Computed values

Formula; Symmetry; Case; observed; Method; Remark; Result
intermetallic Mg5Bi; No. 189; (10-10) surface, 4.8 Å film; -; rMS-RPBEl; doubtful; DOS near E_F (about ±0.2 eV) 0.734 states/eV per atom
Sr2FeO3Br; P4/nmm; sheet, 2 layers; -; DFT (LDA); -; "DOS near E_F (about ±0.2 eV) 0.367 states/eV per atom; near-E_F spin polarization -75.08 %; highest spin moment of any atom 3.463 μB"
intermetallic NiPt; -; thin film exposing the (001) face, about 8 Å thick, with Fe for the outermost Ni; -; hybrid DFT (HSE06); doubtful: the cells may be in different spin or electronic states, so their differences needn't come from the stated change; "DOS near E_F (about ±0.2 eV) 0.441 states/eV per atom; near-E_F spin polarization -56.88 %; highest spin moment of any atom 3.642 μB"
intermetallic Ti6RuFe; No. 139; (100) surface, 6.3 Å film; -; DFT (r2SCAN); -; DOS near E_F (about ±0.2 eV) 1.065 states/eV per atom
SrCaSn6; R-3m; (10-11) surface, 11.5 Å film; -; DFT-PBEsol; -; DOS near E_F (about ±0.2 eV) 0.398 states/eV per atom
intermetallic Nb5Cr4Fe; No. 123; (110) surface, 4.3 Å film; -; DFT (r2SCAN); -; "DOS near E_F (about ±0.2 eV) 0.821 states/eV per atom; near-E_F spin polarization -16.51 %; highest spin moment of any atom 2.571 μB"
intermetallic ErGa; No. 63; -; ordered moment 8.7 μB (for Er, 3 K, high-resolution neutron powder diffraction); hybrid DFT (HSE06); -; "DOS near E_F (about ±0.2 eV) 0.451 states/eV per atom; near-E_F spin polarization 36.75 %; highest spin moment of any atom 3.109 μB"
Au4Ag5In; C2/m; -; -; HSE12; doubtful; DOS near E_F (about ±0.2 eV) 0.197 states/eV per atom